Task: estimate the the RPA on formation and cohesion (on r²SCAN's orbitals) result for CaLaGe2 (Amm2).
Answer: formation energy in the random phase approximation -0.74 eV/atom

Task: estimate the the RPA on formation and cohesion (on r²SCAN's orbitals) result for potassium hafnium fluoride (K2HfF6) (Fm-3m).
Answer: formation energy in the random phase approximation -3.53 eV/atom

Task: estimate the the RPA on formation and cohesion (on r²SCAN's orbitals) result for La3Ge2Si2 (C2/m).
Answer: formation energy in the random phase approximation -0.77 eV/atom

Task: estimate the the RPA on formation and cohesion (on r²SCAN's orbitals) result for Fe2MnAl (I4/mmm) (remark: from α-Mn).
Answer: formation energy in the random phase approximation -0.099 eV/atom

Task: estimate the the RPA on formation and cohesion (on r²SCAN's orbitals) result for Fe2CoAl (Immm) (remark: from ferromagnetic hcp Co).
Answer: formation energy in the random phase approximation -0.184 eV/atom

Task: estimate the the RPA on formation and cohesion (on r²SCAN's orbitals) result for HfPdAs (P-62m) (remark: from grey As).
Answer: formation energy in the random phase approximation -0.818 eV/atom

Q: What does the RPA on formation and cohesion (on r²SCAN's orbitals) give for 1T-ZrS2 (P-3m1) (remark: from hcp Zr)?
A: The formation energy in the random phase approximation is -1.73 eV/atom.
When it is measured, the formation enthalpy is -576.9 kJ/mol (at 298 K).

Q: What does the RPA on formation and cohesion (on r²SCAN's orbitals) give for α-LiMgP?
A: The formation energy in the random phase approximation is -0.556 eV/atom and the RPA cohesive energy is 2.60 eV/atom.

Task: estimate the the RPA on formation and cohesion (on r²SCAN's orbitals) result for geikielite (magnesium titanium trioxide) (remark: from hcp Ti).
Answer: formation energy in the random phase approximation -3.19 eV/atom
Measurements on MgTiO3 (R-3) find a formation enthalpy of -1570 kJ/mol, or -3.26 eV/atom (298 K, Kubaschewski's thermochemical tables).

Task: estimate the the RPA on formation and cohesion (on r²SCAN's orbitals) result for rock-salt LaTe (Fm-3m).
Answer: formation energy in the random phase approximation -1.68 eV/atom
As measured, it has a formation enthalpy of -1.447 eV/atom (298 K, Knudsen effusion mass spectrometry).

Task: estimate the the RPA on formation and cohesion (on r²SCAN's orbitals) result for As2TeSe2 (C2/m) (remark: from grey As).
Answer: formation energy in the random phase approximation -0.08 eV/atom

Task: estimate the the RPA on formation and cohesion (on r²SCAN's orbitals) result for MgTi2B6 (P6/mmm) (remark: from hcp Ti).
Answer: formation energy in the random phase approximation -0.749 eV/atom

Q: What does the RPA on formation and cohesion (on r²SCAN's orbitals) give for Rb2LiSbCl6 (Fm-3m)?
A: The formation energy in the random phase approximation is -1.71 eV/atom.

Task: estimate the the RPA on formation and cohesion (on r²SCAN's orbitals) result for B1 hafnium(IV) carbide.
Answer: formation energy in the random phase approximation -1.04 eV/atom and RPA cohesive energy 7.77 eV/atom
As measured, HfC (Fm-3m) has a formation enthalpy of -225.9 kJ/mol (cubic, 298 K) and a cohesive energy of 8.225 eV per atom (NaCl type).

Task: estimate the the RPA on formation and cohesion (on r²SCAN's orbitals) result for MgHf2 (P6_3/mmc).
Answer: formation energy in the random phase approximation 0.09 eV/atom and RPA cohesive energy 4.59 eV/atom

Task: estimate the the RPA on formation and cohesion (on r²SCAN's orbitals) result for La2MgGeO6 (R-3).
Answer: formation energy in the random phase approximation -3.13 eV/atom